formula; symmetry; system; method; remark; V/N [Å³ per atom]; observed
Nb3Ga2; P4/mbm; -; DFT (PBEsol); -; 16.4; volume 16.77 Å³/atom (diffraction)
YScTl2Te4; P2/m; -; hybrid DFT (HSE06); -; 33.4; -
WAlGe; I4mm; -; PET-OMat-S (machine-learned potential); -; 15.4; -
Pd9CoSn2; P4/mmm; -; SevenNet-0 (machine-learned potential); -; 16.0; -
Cr₄Al₁₁; P1̄; -; DFT (r2SCAN); -; 14.5; -
Co₂Ru₄Ni₆Cu₃; C2/m; -0.75% uniaxial strain along [010]; HSE12; doubtful; 12.6; -
Pt₅Ni₇; C222; -; DFT (PBEsol); -; 12.6; -
KHf₂Cl₆; P3̄1m; -; hybrid DFT (HSE06); -; 27.9; -
Cu₃BrI₂; Imm2; -; PET-OMAD-S (machine-learned potential); -; 24.8; -
VRuFeIn; F4̄3m; -; DFT (r2SCAN); doubtful: a missing or small moment may come from starting with too little spin, or none; 14.0; -
AgBC₄N₄; P4̄3m; at 6 GPa; DFT (PBEsol); -; 16.6; -
NaO₃I; R3m; -; DFT (PBEsol); -; 16.9; NaO3I (Pna21): volume 14.94 Å³/atom (diffraction)
Sn4SSe2Te; P4/mmm; -; DFT (LDA); -; 26.1; -
C16H14IN3O2; P1; -; r2SCAN+rVV10; -; 10.2; volume 10.90 Å³/atom (293 K, diffraction)
BiS2; C2/m; -; rev-vdW-DF2; -; 26.6; -
InGaS₃; P6₁; -3% uniaxial strain along [0001]; PET-OMat-S (machine-learned potential); -; 24.6; -
CmO2; Fm-3m; -1% biaxial strain in the (111) plane; DFT (PBEsol); -; 12.7; -
ordered Mg₀.₂₅Cd₀.₇₅Po; P4̄3m; -; DFT (r2SCAN); -; 38.1; -
GeSi₅; P3m1; -1.2% uniaxial strain along [11-20]; Tersoff (force field); -; 20.3; -
AuGaTe₂; I4̄2d; -; DFT (r2SCAN); -; 30.0; -
TaWS₂Se₂; P3̄m1; -; HSE06+D3(BJ); -; 18.6; -
Co₂CuAl₃; P4/mmm; -0.75% biaxial strain in the (100) plane; PET-OMat-S (machine-learned potential); -; 12.1; -
Ta3NbW2C3; P3m1; P3m1 order with 25% unlike pairs; PET-OMAD-S (machine-learned potential); -; 13.2; -
BaAu₂P₂; I4/mmm; -; PET-OMat-S (machine-learned potential); -; 21.8; -